PBEsol+SOC gives tetragonal MnFe2CuN [P4/mmm] a net magnetic moment μ of 1.53 μB/atom.
HSE06 hybrid DFT predicts that orthorhombic TiVNb2O8 [Immm] has a net magnetic moment μ of 0.25 μB/atom.
HSE06 hybrid DFT gives tetragonal Ba3CoN2O [P4/mmm] a net magnetic moment μ of 0.43 μB/atom.
r2SCAN+SOC predicts that B2 NiMn [Pm-3m] ([001] axis strained uniaxially by +4.5%) has a net magnetic moment μ of 2.34 μB/atom.
DFT (PBEsol) predicts that ZnMn3Te4 [R3m] (remark: not the ground state) has a net magnetic moment μ of 1.86 μB/atom.
rVV10 predicts that trigonal CrGa2Se4 [P-3m1] (cell parameters taken from CrGa2S4) has a net magnetic moment μ of 0.42 μB/atom.
B1WC predicts that monoclinic NiWO4 (remark: not the ground state) has a net magnetic moment μ of 0.33 μB/atom.
BLYP predicts that cubic VMn2Al [Fm-3m] (remark: doubtful) has a net magnetic moment μ of 0.52 μB/atom. Experiment gives it a saturation moment per atom of 0.485 μB (full Heusler, 5 K, magnetisation).
r2SCAN meta-GGA gives tetragonal Ni2PtMn [P4/mmm] (cell parameters taken from Ni2PtPd) a net magnetic moment μ of 1.41 μB/atom.
r2SCAN meta-GGA predicts that rhombohedral NaLi2MoF6 [R-3] ([0001] axis strained uniaxially by -3%) has a net magnetic moment μ of 0.30 μB/atom.
HSE06+D3(BJ) gives orthorhombic VWS4 [Amm2] (remark: doubtful) a net magnetic moment μ of 0.17 μB/atom.
WC predicts that rhombohedral Ti3Mg2 [R-3m] ((0001) plane strained biaxially by -1.6%) has a net magnetic moment μ of 0.38 μB/atom.
DFT (PBEsol) gives NaNdSe2 [R-3m] a net magnetic moment μ of 0.75 μB/atom.
optB88-vdW predicts that hexagonal TiAg3 [P63/mmc] ((0001) plane strained biaxially by +1%) has a net magnetic moment μ of 0.27 μB/atom.
WC gives orthorhombic Ag2FeBr4 [Cmmm] a net magnetic moment μ of 0.57 μB/atom.
HISS predicts that monoclinic NiC2N2SeS [Cm] ([010] axis strained uniaxially by +3%) has a net magnetic moment μ of 0.29 μB/atom.
r2SCAN meta-GGA predicts that trigonal Ta2VPd9 [P-3m1] has a net magnetic moment μ of 0.25 μB/atom.
DFT (PBEsol) gives WMnO4 [Cmmm] a net magnetic moment μ of 0.00 μB/atom.
MS1 gives VCo [Pm-3m] a net magnetic moment μ of 1.00 μB/atom.
AM05 predicts that Rb2MnF4 [I4/mmm] (remark: not the ground state) has a net magnetic moment μ of 0.71 μB/atom.
r2SCAN+rVV10 gives cubic Mn2IrIn [F-43m] (remark: not the ground state) a net magnetic moment μ of 2.02 μB/atom.
r2SCAN meta-GGA predicts that cubic ScCo2Sn [Fm-3m] has a net magnetic moment μ of 0.29 μB/atom. In the lab, ScCo2Sn (Fm-3m) shows a saturation moment per atom of 0.255 μB (at 4.2 or 5 K).
HSE06 hybrid DFT predicts that cubic NbCo2Pt [Fm-3m] has a net magnetic moment μ of 0.95 μB/atom.
DFT (PBEsol) gives orthorhombic Mn2Co3Tl [Cmmm] a net magnetic moment μ of 1.42 μB/atom.
WC predicts that kagome FeGe ([1-100] axis strained uniaxially by -1.2%) has a net magnetic moment μ of 0.69 μB/atom. Measurements on unstrained FeGe (B20, P213) find a saturation moment per atom of 0.5 μB (bulk, field-saturated helimagnet).
r2SCAN+rVV10 gives Sr4CoCuAg2N2 [I4/mmm] a net magnetic moment μ of 0.15 μB/atom.
HSE06 hybrid DFT predicts that rhombohedral CdCo3O4 [R3m] (remark: not the ground state) has a net magnetic moment μ of 1.12 μB/atom.
r2SCAN+rVV10 gives 1T-MnSe2 a net magnetic moment μ of 1.01 μB/atom. Experiment gives MnSe2 (P-3m1) a saturation moment per atom of 1.3 μB (monolayer, film, approximate, MBE-grown on GaSe-seeded GaAs).
r2SCAN+SOC predicts that tetragonal V3Cr [P4/mmm] (cell parameters taken from Ta3Cr) (remark: doubtful) has a net magnetic moment μ of 0.25 μB/atom.
r2SCAN meta-GGA predicts that Sr2Cr3As2O2 [I-4m2] (-2% biaxial strain in the (001) plane) has a net magnetic moment μ of 0.37 μB/atom.
r2SCAN meta-GGA gives tetragonal Ni2CuIn [P4/mmm] (cell parameters taken from Pd2CuIn) a net magnetic moment μ of 0.00 μB/atom.
r2SCAN meta-GGA predicts that cubic Sr2RuAlO6 [Fm-3m] ((001) plane strained biaxially by +1.5%) (remark: not the ground state) has a net magnetic moment μ of 0.30 μB/atom.